r2SCAN run on AlGa2Ir6Zn3 [#71] finished: mean atomic volume = 13.6 Å³ per atom
r2SCAN run on InB4PAs4 [I-4] finished: mean atomic volume = 15.5 Å³ per atom
PBEsol run on rock-salt scandium monoselenide finished: mean atomic volume = 19.6 Å³ per atom [experimental value: volume 20.09 Å³/atom (diffraction)]
HSE06 run on Al9Mo2Rh [#149] finished: mean atomic volume = 14.9 Å³ per atom
Stillinger-Weber (force field) run on CdS2SeTeZn3 [#8] finished: mean atomic volume = 23.9 Å³ per atom
PBEsol run on Ta2O5 [Pmmn], -1% biaxial strain in the (001) plane finished: mean atomic volume = 13.6 Å³ per atom [experimental value: unstrained Ta2O5 (Pmmm): volume 12.73 Å³/atom (diffraction)]
WC run on Hf2N2O [#139] finished: mean atomic volume = 17.1 Å³ per atom
PET-MAD-S 1.6+D3(BJ) (machine-learned potential) run on AgO4Rb2V [#121], under 2.5 GPa pressure finished: mean atomic volume = 17.6 Å³ per atom